Computed values

formula  space group  case  theory  remark  result  lab value
Ti2CoCu  P4/mmm  -1% biaxial strain in the (100) plane  DFT (PBE)  -  volume 14 Å³ per atom  -
paraelectric LiNbO3  R-3c  -  DFT (PBEsol)  -  lattice constant a 5.184 Å; lattice constant c 13.64 Å; density 4.642 g/cm³; mean distance to the nearest neighbour 1.972 Å; shortest distance from Li to its first shell of neighbours 1.971 Å; longest distance from Li to its first shell of neighbours 1.971 Å  a = 5.138, c = 13.499 Å (diffraction); LiNbO3 (R3c): density = 4.65 g/cm³ (single crystal, 298 K)
rutile MgF2  P42/mnm  started as Pnnm  DFT (PBEsol)  -  calculated smallest direct gap 6.641 eV  band gap = 12.0 eV
MgCuO2 (magnesium copper oxide)  P-6m2  (0001) biaxial strain, ε = +1%  DFT (PBEsol)  doubtful  mean in-plane stress, positive in tension 1.960 GPa  -
Fe-Pt-Ni compound FePt2Ni9  P4/mmm  -1% uniaxial strain parallel to [001]  PET-OMat-S (machine-learned potential)  -  energy relative to the unstrained cell 0.569 meV/atom; uniaxial stress, positive in tension -1.535 GPa  -
Ni2Ge (nickel germanide)  P63/mmc  -  TPSS  doubtful: it includes the strain energy of another functional's geometry  formation energy -0.3 eV per atom  Ni2Ge (Pnma): formation enthalpy = -110.1 kJ/mol
WTiO4 (tungsten titanium oxide)  Cmmm  -  DFT (PBE)  -  density of states within about 0.2 eV of the Fermi level 0.626 states/eV per atom; shear modulus (Hill average) 106.3 GPa; Young's modulus (Hill average) 277.7 GPa  -
ordered In0.5Al1.5O3  R32  R3 configuration, 38% heteroatomic pairs  DFT (PBE)  -  density 4.944 g/cm³; mean distance to the nearest neighbour 1.910 Å; lattice constant a 5.006 Å; lattice constant c 27.09 Å  -
GeTi2SnO6  Fm-3m  -  SevenNet-l3i5 (machine-learned potential)  -  shear modulus (Hill average) 87.44 GPa; Young's modulus (Hill average) 228.1 GPa; elastic constant C11 340.1 GPa; elastic constant C12 121.7 GPa; elastic constant C44 75.35 GPa  -
VSSe  P3m1  (0001) biaxial strain, ε = +1%  PBE+D3(BJ)  -  strain normal to the (0001) plane -0.703 %  -
GaAlNP  R3m  -  DFT (PBE)  without LO-TO splitting  highest zone-center phonon 651 cm⁻¹  -
HfTi2NbN4 (hafnium titanium niobium nitride)  Pmm2  at 3 gigapascals  r²SCAN+rVV10  -  density of states within about 0.2 eV of the Fermi level 0.381 states/eV per atom  -
Ti4HgPbC2 (titanium mercury lead carbide)  P-6m2  (11-20) biaxial strain, ε = -0.5%  revPBE  -  density of states within about 0.2 eV of the Fermi level 0.390 states/eV per atom  -
Co-Ag-Cu compound CoAg2Cu  Ama2  -2% uniaxial strain parallel to [010]  DFT (PBEsol)  -  density of states within about 0.2 eV of the Fermi level 0.724 states/eV per atom; spin polarisation near the Fermi level -57.70 %; largest spin moment on one atom 1.532 μB; energy relative to the unstrained cell 1.694 meV/atom; uniaxial stress, positive in tension -1.944 GPa  -
Mn-Hg-Sn compound Mn2HgSn  Pmmm  -  PET-OMat-S (machine-learned potential)  not the ground state  shear modulus (Hill average) 25.42 GPa; Young's modulus (Hill average) 65.61 GPa; Poisson's ratio (Hill average) 0.290; longitudinal speed of sound in a polycrystal 2.953 km/s; transverse speed of sound in a polycrystal 1.605 km/s; elastic Debye temperature 203.2 K  -
Mn-Co compound MnCo3  P4/mmm  (001) biaxial strain, ε = -1%  MEAM (force field)  -  energy relative to the unstrained cell 0.465 meV/atom; mean in-plane stress, positive in tension -0.580 GPa  -
1T-NiTe2  P-3m1  (10-10) biaxial strain, ε = +1.5%  PBE+D3(BJ)  -  volume 22 Å³ per atom  unstrained NiTe2 (P-3m1): volume = 22.94 Å³/atom (diffraction)
ZrV3N4 (zirconium vanadium nitride)  Pm-3m  same cell size and shape as Hf3ZrN4  MACE-MPA-0 (machine-learned potential)  -  shear modulus (Hill average) 43.68 GPa; Young's modulus (Hill average) 113.6 GPa; elastic constant C11 120.6 GPa; elastic constant C12 82.37 GPa; elastic constant C44 75.25 GPa; Poisson's ratio (Hill average) 0.301  -
TiSiO4  Pmma  (001) plane strained biaxially by +2.25%, remaining dimensions unchanged  DFT (PBE)  -  mean distance to the nearest neighbour 1.711 Å; shortest distance from Si to its first shell of neighbours 1.653 Å; longest distance from Si to its first shell of neighbours 1.659 Å  -
InGa2N3  Cm  -3% uniaxial strain along [010]  DFT (PBEsol)  -  volume 12 Å³ per atom  -
Pb2MnCdO4 (lead manganese cadmium oxide)  P4/mmm  -  vdW-DF-C09  doubtful: it includes the strain energy of another functional's geometry  formation energy -1.2 eV per atom  -
LiBaGaF6 (lithium barium gallium fluoride)  P-31c  uniaxially strained by +1% along [0001], zero transverse strain  DFT (PBE)  -  mean distance to the nearest neighbour 2.030 Å; shortest distance from Ga to its first shell of neighbours 1.935 Å; longest distance from Ga to its first shell of neighbours 1.935 Å  -
MgNiCr4O8  F-43m  +2.4% biaxial strain in the (111) plane  DFT-LDA  -  largest spin moment on one atom 2.696 μB  -
HfWV2Si4  Pm  -  LAK  -  calculated band gap 0.0 eV  -